When a 2D sheet of Janus SSeSn (4 layers) is calculated with PBE+rVV10L (remark: doubtful), the E_vac − E_CBM is 5.92 eV.
In the lab, O3W (P6/mmm) shows a volume of 14.99 Å³/atom (diffraction). We ran PBEsol on h-O3W in P6/mmm and found that its volume is 15.1 Å³/atom.
We ran r²SCAN+rVV10 on a slab cut parallel to the (100) plane of Ga5W2 (about 14 Å thick, with Ge for the outermost Ga) and found that its WF is 4.62 eV.
When the (100) surface plane of GeNiPtSi in Pmn2_1 (5.3 Å film) is calculated with PET-OMat-S (machine-learned potential), the γ_surf is 1.30 J/m^2.
When Ti3Mo3C4Si2 in P3m1 is calculated with PBEsol, the average DOS within approximately ±0.4 eV of the Fermi level is 0.490 states/eV per atom.
We ran rSCAN on CdMg2O4Zn in Pm (remark: doubtful: it includes the strain energy of another functional's geometry) and found that its E_form is -2.16 eV/atom.
When HfN5Zr4 in I4/m is calculated with PET-OMat-S (machine-learned potential), the G_VRH is 130.4 GPa, the Young's modulus E in the Hill approximation is 331.2 GPa, the elastic stiffness constant C11 is 458.9 GPa, the elastic stiffness constant C12 is 145.2 GPa, the elastic stiffness constant C13 is 115.3 GPa and the elastic stiffness constant C33 is 492.4 GPa.
When Cl substituting for S (site 2 of 6) in NbMoS3Se in P3m1 (5.56% Cl) is calculated with optB88-vdW, the average DOS within approximately ±0.4 eV of the Fermi level is 0.478 states/eV per atom.
We ran PBE on In3Al3Sb2PAs3 in P31m (remark: doubtful: it includes the strain energy of another functional's geometry) and found that its InAlPAs–InAlSbAs mixing energy (P3m1 endmembers as reference) is -8.708 meV atom⁻¹.
We ran r2SCAN on the (11-20) surface plane of AlGa2In2Sb5 in R3m (6.8 Å film) and found that its ionisation energy is 4.89 eV.
We ran optB88-vdW on the (100) surface of ZrCuInBi in P4/nmm (8.4 Å film) (remark: doubtful: it includes the strain energy of another functional's geometry) and found that its γ_surf is 0.49 J/m^2.
In the lab, NNb (phase not stated) shows a formation enthalpy of -59 kcal/mol (298 K). We ran WC on WC-type NNb (remark: doubtful: it includes the strain energy of another functional's geometry) and found that its E_form is -1.34 eV/atom.
When AlO3Sc perovskite in Pnma is calculated with PBE0, the calculated widest gap in the density of states around EF is 7.317 eV and the calculated E_LUMO − E_HOMO is 7.317 eV.
When the (010) surface plane of HfO4Zr in Pc (10.0 Å film) is calculated with LDA, the ionisation energy is 7.38 eV.
We ran AM05 on Na2AuAs in Cmcm and found that its calculated widest gap in the density of states around EF is 0.358 eV and its calculated E_LUMO − E_HOMO is 0.358 eV.
We ran PBE on the (100) surface of MnFeNi2 in I-4m2 (7.1 Å film) and found that its WF is 4.33 eV.
When Al6As3P2Sb in Cm is calculated with PBEsol, the average bond length from Sb to its 4 closest atoms is 2.626 Å and the average bond length from P to its 4 closest atoms is 2.386 Å.
When the (11-20) surface plane of Lu in P6_3/mmc (8.6 Å film) is calculated with PET-MAD-S 1.6 (machine-learned potential), the γ_surf is 1.27 J/m^2.
We ran PBE+D3(BJ) on Tl2Te5 in I4/m (remark: doubtful: the gap is so narrow that the bands may be crossed or inverted) and found that its calculated VBM–CBM gap is 0.07 eV.
When the (110) surface plane of K2Se3 in Cmc2_1 (12.0 Å film) is calculated with WC (remark: doubtful: it includes the strain energy of another functional's geometry), the γ_surf is 0.21 J/m^2.
We ran PBE on the (11-20) surface plane of B2NP in R3m (8.7 Å film) and found that its E_vac − E_CBM is 4.60 eV.
We ran PET-OMat-S (machine-learned potential) on Al8KLa in C2/m and found that its lowest q = 0 optical phonon frequency ν_opt (minus sign if imaginary) is 77.57 cm^-1.
We ran RPBE on the (100) surface of Ni2AlBi in Pmn21 (7.9 Å film) and found that its WF is 4.17 eV.
We ran HSE06@PBE on a (110) film of InSb (about 9 Å thick, with Bi for the outermost Sb) and found that its E_vac − E_CBM is 3.44 eV.
We ran PBE+D3(BJ) on Mo2SSe7Sn2 in Pm and found that its average bond length from Se to its 3 closest atoms is 2.631 Å and its average bond length from S to its 3 closest atoms is 2.552 Å.
We ran r²SCAN+SOC on the (010) surface plane of Bi2Ir in P2_1/c (3.4 Å film) (remark: doubtful: it includes the strain energy of another functional's geometry) and found that its γ_surf is 0.71 J/m^2.
We ran PBEsol on neutral V_C in CHfNZr in P4/mmm (32-atom cell) and found that its average DOS within approximately ±0.4 eV of the Fermi level is 0.249 states/eV per atom.
When a 2D sheet of MoSe4W in C2/m (2 layers) is calculated with PET-OMat-S+D3(BJ) (machine-learned potential), the cleavage energy Ecl is 0.57 J/m^2.
When bulk O2Zr (phase not stated) is measured, the band gap is 5.8 eV (indirect). When the (001) surface plane of O2Zr in Pnma (19.4 Å film) is calculated with r2SCAN, the calculated VBM–CBM gap is 4.34 eV.
When a neutral Al vacancy (site 1 of 2) in GaAl2N3 in P3m1 (24-atom cell) is calculated with PBE+D3(BJ) (remark: doubtful: the moment doesn't fit the electron count, so bands are partly filled on this k-mesh), the net spin magnetic moment per cell is 1.918 Bohr magnetons and the largest local magnetic moment (spin contribution) is 0.408 Bohr magnetons.
Experiment gives Re (P63/mmc) a band gap of 0 eV (a metal, no gap). We ran PBEsol on hcp Re in P6_3/mmc and found that its calculated VBM–CBM gap is 0.00 eV.
We ran HSE06 on GeSiSn2 in R3m and found that its calculated minimum vertical band gap is 0.527 eV.